- Al2AsSb (P3m1): PBE computed largest energy gap near the Fermi level 0.236 eV, computed energy gap between occupied and unoccupied states 0.236 eV
- Li4PH (C2/c): HSE06 computed largest energy gap near the Fermi level 1.800 eV, computed energy gap between occupied and unoccupied states 1.800 eV
- Ga4Se3S (R3m): vdW-DF-C09 computed largest energy gap near the Fermi level 0.877 eV, computed energy gap between occupied and unoccupied states 0.877 eV
- ordered AlP0.25As0.375Sb0.375 (P3m1, trigonal): r2SCAN+rVV10 computed largest energy gap near the Fermi level 0.473 eV, computed energy gap between occupied and unoccupied states 0.473 eV
- MgSiO3 (C2/m, monoclinic), Cu-on-Mg substitution, 1 out of 6: HSEsol (remark: doubtful) computed largest energy gap near the Fermi level 3.934 eV; vs lab value: undoped MgSiO3 (enstatite, Pbca): band gap = 8.8 eV (300 K, normal-incidence specular reflectance)
- KInTe2 (I4/mcm, tetragonal): HSE06 computed largest energy gap near the Fermi level 1.784 eV, computed energy gap between occupied and unoccupied states 1.784 eV
- ordered MoS0.25Se0.75Te (P3m1, trigonal), Sb-on-Te substitution (site 4 of 4), 1 out of 12: r2SCAN+rVV10 (remark: doubtful) computed largest energy gap near the Fermi level 0.338 eV
- WSe2, neutral missing W atom in a sheet, periodic cell with 36 atoms: PBE (remark: doubtful: the moment doesn't fit the electron count, so bands are partly filled on this k-mesh) computed largest energy gap near the Fermi level 0.561 eV, computed energy gap between occupied and unoccupied states 0.000 eV
- MgHfTa2O8 (C2, monoclinic), neutral Hf self-interstitial, periodic cell with 24 atoms: LDA computed largest energy gap near the Fermi level 1.910 eV, computed energy gap between occupied and unoccupied states 0.050 eV
- ordered Sn0.5Si0.375Ge0.125O2 (Imm2, orthorhombic): WC computed largest energy gap near the Fermi level 1.228 eV, computed energy gap between occupied and unoccupied states 1.228 eV
- GaAl2PAs2 (P3m1), neutral P-on-As antisite (next to 4 Al), 24-atom cell: HSE06@PBE computed largest energy gap near the Fermi level 1.958 eV, computed energy gap between occupied and unoccupied states 1.958 eV
- LaP3O9 (C222_1, orthorhombic), neutral missing O atom (site 1 of 5), periodic cell with 26 atoms: PBEsol computed largest energy gap near the Fermi level 4.661 eV, computed energy gap between occupied and unoccupied states 4.661 eV
- AlSb (F-43m), neutral Sb-on-Al antisite, 32-atom cell: PBEsol computed largest energy gap near the Fermi level 0.289 eV, computed energy gap between occupied and unoccupied states 0.289 eV; vs lab value: undoped AlSb (sphalerite, F-43m): band gap = 1.6 eV (298 K)
- ScSbO4 (I-4), Lu substituting for Sc, 1 in 8: PBEsol computed largest energy gap near the Fermi level 3.605 eV, computed energy gap between occupied and unoccupied states 3.605 eV
- In2GeSiO7 (Cm), Hg substituting for In, 1 in 8: HSE03 computed largest energy gap near the Fermi level 2.490 eV, computed energy gap between occupied and unoccupied states 0.743 eV, net spin magnetization integrated over the cell 1 μ_B, highest spin moment of any atom 0.190 μ_B
- Ba3AlAs3 (Cmce, orthorhombic), Cs-on-Ba substitution (7-fold site), 1 out of 12: PBEsol computed largest energy gap near the Fermi level 0.673 eV, computed energy gap between occupied and unoccupied states 0.000 eV
- ordered Cd0.25Zn0.75O (Pm, monoclinic), Al-on-Cd substitution, 1 out of 4: PBEsol computed largest energy gap near the Fermi level 0.497 eV, computed energy gap between occupied and unoccupied states 0.000 eV; vs lab value: Cd0.25Zn0.75O (alloy, P63mc): band gap = 2.46 eV (film, near-band-edge luminescence)
- SiO2 (P6_322, hexagonal), Ge-on-Si substitution, 1 out of 12: PBE computed largest energy gap near the Fermi level 5.010 eV, computed energy gap between occupied and unoccupied states 5.010 eV; vs lab value: undoped SiO2 (phase not stated): band gap = 9.0 eV (indirect)
- 24R-SiC (R3m), Al substituting for Si (site 6 of 8), 12.5% Al: PBEsol computed largest energy gap near the Fermi level 0.611 eV, computed energy gap between occupied and unoccupied states 0.000 eV; vs lab value: undoped SiC (24R, R3m): band gap = 2.73 eV (8 K, exciton energy gap)
- O3-KCrS2: SCAN computed largest energy gap near the Fermi level 2.153 eV, computed energy gap between occupied and unoccupied states 2.153 eV
- marcasite RuP2: LDA computed largest energy gap near the Fermi level 0.476 eV, computed energy gap between occupied and unoccupied states 0.476 eV; vs lab value: optical gap = 0.8 eV (single crystal, 298 K, contains 0.85 wt% Sn from flux, optical absorption edge)
- RbPb2PBr2 (P-6m2): rSCAN computed largest energy gap near the Fermi level 0.507 eV, computed energy gap between occupied and unoccupied states 0.507 eV
- WMoS3Te (P3m1): HSE06 computed largest energy gap near the Fermi level 0.584 eV, computed energy gap between occupied and unoccupied states 0.584 eV
- ordered KTa0.5Nb0.5O3 (P4/mmm, tetragonal): PBE computed largest energy gap near the Fermi level 1.580 eV, computed energy gap between occupied and unoccupied states 1.580 eV; vs lab value: KTa0.5Nb0.5O3 (alloy): band gap = 3.6 eV
- ordered Ge0.25Si0.75O2 (Cmmm, orthorhombic), Ag-on-Si substitution (site 2 of 2), 1 out of 6: B3LYP (remark: doubtful: the run may have ended in a false, metastable or unconverged electronic or spin state) computed largest energy gap near the Fermi level 3.199 eV, computed energy gap between occupied and unoccupied states 0.000 eV, net spin magnetization integrated over the cell 0.000 μ_B, highest spin moment of any atom 0.000 μ_B
- InAl6P5As2 (Imm2, orthorhombic), Ge-on-P substitution (site 2 of 5), with 10% germanium: PBEsol0 computed largest energy gap near the Fermi level 1.221 eV, computed energy gap between occupied and unoccupied states 0.000 eV
- Sr2HfZrO6 (C2/m): PBE computed largest energy gap near the Fermi level 3.828 eV, computed energy gap between occupied and unoccupied states 3.828 eV
- AlBNP (P-6m2): HSE03 computed largest energy gap near the Fermi level 1.075 eV, computed energy gap between occupied and unoccupied states 1.075 eV
- ordered MgGe0.5Si0.5O3 (R3, rhombohedral), neutral Mg on the Si site, periodic cell with 40 atoms: HSE03 computed largest energy gap near the Fermi level 5.310 eV, computed energy gap between occupied and unoccupied states 0.131 eV, net spin magnetization integrated over the cell 2 μ_B, highest spin moment of any atom 0.253 μ_B
- TaNb2BiO10 (Amm2, orthorhombic): PBEsol computed largest energy gap near the Fermi level 1.141 eV, computed energy gap between occupied and unoccupied states 1.141 eV
- ordered Cd0.5Zn0.5Se0.5S0.5 (I2_12_12_1, orthorhombic): PBE+D3(BJ) computed largest energy gap near the Fermi level 0.992 eV, computed energy gap between occupied and unoccupied states 0.992 eV; vs lab value: Cd0.5Zn0.5Se0.5S0.5 (wurtzite, P63mc): band gap = 2.43 eV (film, 300 K, optical transmission)
- InGa3Se2S2 (P3m1), Cl substituting for S (next to 3 In), 1 in 8: PBE+D3(BJ) (remark: doubtful: the moment doesn't fit the electron count, so bands are partly filled on this k-mesh) computed largest energy gap near the Fermi level 0.718 eV, computed energy gap between occupied and unoccupied states 0.000 eV